Simulation summary

r2SCAN+rVV10 predicts that the (100) surface of Pb3Sn2SeTe4 in Imm2 (8.9 Å film) has an electron affinity (EA) of 3.9 eV.

r2SCAN predicts that a neutral S-on-N antisite (site 2 of 3) in VS2N3Br2 in P-1 (32-atom cell, from the pure elements) (remark: doubtful: it includes the strain energy of another functional's geometry) has a formation energy E_f of 0.1 eV.

As measured, undoped LaVO4 (monoclinic monazite, P21/c) has a band gap of 3.5 eV (powder). mBJ gives H substituting for O in tetragonal LaVO4 in I41/amd (12.5% H) (remark: doubtful) a computed largest gap near E_F of 2.048 eV.

HSE06 gives AsInNa in P-1 a lattice constant a of 4.233 Å, a b-axis lattice constant of 5.614 Å, a cell length c of 7.523 Å, a crystal density of 4.345 g/cm^3, a mean nearest-neighbour (NN) spacing of 2.796 Å and an avg. distance from As to its 7 NNs of 2.933 Å.

SCAN+rVV10 predicts that Re_Ta (7-fold site) in B₄Ta₃ in Immm (site fraction 1/15) (remark: doubtful: it includes the strain energy of another functional's geometry) has a ΔE_sub of 1.6 eV.

LDA+U predicts that Cl₃FK₂V (010) in Immm (film thickness 9.8 Å) (remark: not the ground state) has a maximum site-projected spin moment of 2.815 μ_B.

HSE03 gives Cd4S3Se in Pmmm a V/N of 21 Å3/atom.

PBEsol gives Ni5Au in Cmmm a computed energy band gap of 0.0 eV.

PBEsol gives AsBa₄Br₅ (100) in Immm (film thickness 4.9 Å) an IP of 3.8 eV.

r2SCAN gives Pt_Pd in GaHf₄Pd in P4/mcc (site fraction 1/4) a lattice constant a of 6.641 Å, a cell length c of 5.334 Å, a ⟨d_NN⟩ (dopant site, 10-fold coordination) of 2.801 Å and a ΔV_atom/V_atom of 0.161 %.

LDA predicts that AuP₄Sn₅ (100) in I4/mmm (film thickness 3.9 Å) has a work function of 4.8 eV.

HSE06 predicts that Cu_Si in monoclinic O₄SiSr₂ (site fraction 1/4) has a computed largest gap near E_F of 3.421 eV, a computed highest occupied to lowest unoccupied eigenvalue gap of 2.108 eV, a net spin magnetization integrated over the cell of 3 μ_B and a maximum site-projected spin moment of 1.074 μ_B.

DD-RSH-CAM gives ordered Cd₀.₇₅Zn₀.₂₅S in P3m1 a computed largest gap near E_F of 2.793 eV and a computed highest occupied to lowest unoccupied eigenvalue gap of 2.793 eV.

r2SCAN gives LaPtAu3 in Imm2 (remark: doubtful: the cell and its end members may not have kept one structure) a formation energy referenced to the I4/mmm phases of LaAu₄ and LaPt₄ of -11.49 meV atom⁻¹.

PBEsol predicts that the (110) surface of TaIrZn2 in F-43m (6.5 Å film) has a work function of 4.7 eV.

r2SCAN predicts that Se_As (next to 2 Cu and 2 Ge) in As₃CuGe₂ in Cm (site fraction 1/15) has a lattice constant a of 6.888 Å, a b-axis lattice constant of 11.85 Å, a cell length c of 4.014 Å, a ⟨d_NN⟩ (dopant site, 4-fold coordination) of 2.448 Å and a ΔV_atom/V_atom of 0.853 %.

r2SCAN gives Pb_Ga in CrF₄Ga in C2/c (site fraction 1/6) a net spin magnetization integrated over the cell of 19 μ_B and a maximum site-projected spin moment of 2.719 μ_B.

LDA+SOC gives Y_Sc in Au₂ScZn in Fm-3m (site fraction 1/8) a density of electronic states g(E) within roughly 0.4 eV on either side of the Fermi level of 0.439 states/eV per atom.

r2SCAN gives Ti substituting for Ca in Ba3CaPd in R-3m (1 in 7) a lattice constant a of 8.915 Å, a cell length c of 10.93 Å, a ⟨d_NN⟩ (dopant site, 12-fold coordination) of 4.329 Å and a ΔV_atom/V_atom of -1.030 %.

HSE06 predicts that the (110) surface of Cu2O3 in Fdd2 (3.7 Å film) has a computed smallest valence-to-conduction band gap at the same k-point of 1.349 eV.

SevenNet-0 (machine-learned potential) gives Ca₃O₉ScTi₂ in P-3m1 a ΔH_f of -3.0 eV atom⁻¹.

PET-MAD-S 1.6 (machine-learned potential) gives Ra2TeF2 in I4/mmm (remark: without LO-TO splitting) a highest Γ-point phonon frequency of 211 cm-1.

TM predicts that Al_Ti in ordered Zr₀.₅Ti₀.₅Se₂ in P2/m (site fraction 1/4) has a density of electronic states g(E) within roughly 0.4 eV on either side of the Fermi level of 0.221 states/eV per atom.

GAM predicts that Bi₃Sc₈Sn in I4mm (remark: doubtful: it includes the strain energy of another functional's geometry) has a formation energy referenced to the P4/nmm phases of Sc₂Sn and Sc₂Bi of -9.485 meV atom⁻¹.